Crystal; Space group; Functional; Result; measured
rhombohedral lithium antimonate (LiSbO3); R-3; r2SCAN meta-GGA; volume 11.3 Å³/atom; LiSbO3 (Pnna): volume = 10.78 Å³/atom (diffraction)
triclinic Cr2O4(OH)·H2O; P1; HSE06 hybrid DFT; computed least direct gap 2.60 eV; -
CoMnO3; R3c; r2SCAN+U; net magnetic moment 0.00 μB/atom; CoMnO3 (ilmenite, R-3): saturation moment per atom = 0.144 μB (extrapolated to 0 K and infinite field)
tetragonal KPt4P; P4/nbm; r2SCAN meta-GGA; formation energy -0.23 eV/atom; -
monoclinic CuAs2O6; C2/m; r2SCAN meta-GGA; volume 9.9 Å³/atom; -
cubic LiLuSn; F-43m; r2SCAN meta-GGA; "shear modulus 39 GPa; Young's modulus 94 GPa"; -
WICl2; Ama2; r2SCAN+U; formation energy -0.69 eV/atom; -
rhombohedral CaLu2HfO6; R3; HSE06 hybrid DFT; formation energy -3.54 eV/atom; -
tetragonal LuPS; P4/nmm; r2SCAN meta-GGA; formation energy -1.67 eV/atom; -
monoclinic ordered CoI0.5Cl1.5; C2; r2SCAN meta-GGA; net magnetic moment 0.00 μB/atom; -
trigonal Mg2Rh2IrBi; P-3m1; r2SCAN meta-GGA; volume 16.0 Å³/atom; -
orthorhombic Fe2V3O8; Cmc2_1; r2SCAN+U+rVV10; "density 4.74 g/cm³; energy above competing phases 37 meV/atom"; -